Calculated properties

Y2Sc2AlInN6 (space group P2/m), -1.5% biaxial strain in the (001) plane
functional: GGA-PBEsol
energy relative to the unstrained cell: 7.811 meV/atom
mean in-plane stress, positive in tension: -6.862 GPa

tetragonal Fe3Pt2 (space group P4/mmm), spin-polarized, FM
functional: GGA-PBEsol
volume: 13.0 Å³ per atom

rhombohedral Ta3W2C5 (space group R-3m), [1-100]–[11-20] shear strain: +5.4%
functional: r²SCAN+rVV10
calculated band gap: 0.00 eV

hexagonal WMo2ReS8 (space group P-6m2), (0001) in-plane biaxial strain of +1.2%
functional: GFN1-xTB (tight binding)
remark: doubtful: it relaxed to a cell whose proportions differ from the given one's by over 8%
calculated band gap: 0.00 eV

orthorhombic FeVBO4 (space group Pnma)
functional: r²SCAN
net moment: 0.29 μB per atom

hexagonal TaW4CN4 (space group P-6m2), (0001) in-plane biaxial strain of +1%
functional: GGA-PBE
remark: doubtful: the k-mesh, or the interpolation on it, may be too coarse
density of states within about 0.2 eV of the Fermi level: 0.395 states/eV per atom

orthorhombic ordered Sn0.5Si0.5O2 (space group Cmmm), +1.5% biaxial (001) strain at constant perpendicular cell length
functional: GGA-PBEsol
lowest optical phonon at the zone centre (negative if imaginary): 150.8 cm⁻¹
mean electronic relative permittivity: 4.202

tetragonal CaCuSe2 (space group P4/mmm)
functional: SevenNet-0 (machine-learned potential)
shear modulus (Hill average): 9.76 GPa
Young's modulus (Hill average): 27.47 GPa
elastic constant C11: 106.8 GPa
elastic constant C12: 62.55 GPa
elastic constant C13: 23.04 GPa
elastic constant C33: 56.66 GPa

Ge2Sb2Se5 (space group Cm)
functional: r²SCAN
volume: 26.7 Å³ per atom

diamond-cubic Ge (space group Fd-3m)
functional: GFN1-xTB (tight binding)
density of states within about 0.4 eV of the Fermi level: 0.063 states/eV per atom

trigonal Ba2MgBr6 (space group P-3m1)
functional: PET-MAD-S 1.6 (machine-learned potential)
lowest optical phonon at the zone centre (negative if imaginary): -152.8 cm⁻¹

orthorhombic Li4PbO4 (space group Cmcm)
functional: GGA-PBEsol
volume: 10.9 Å³ per atom
measured: volume = 10.99 Å³/atom (diffraction)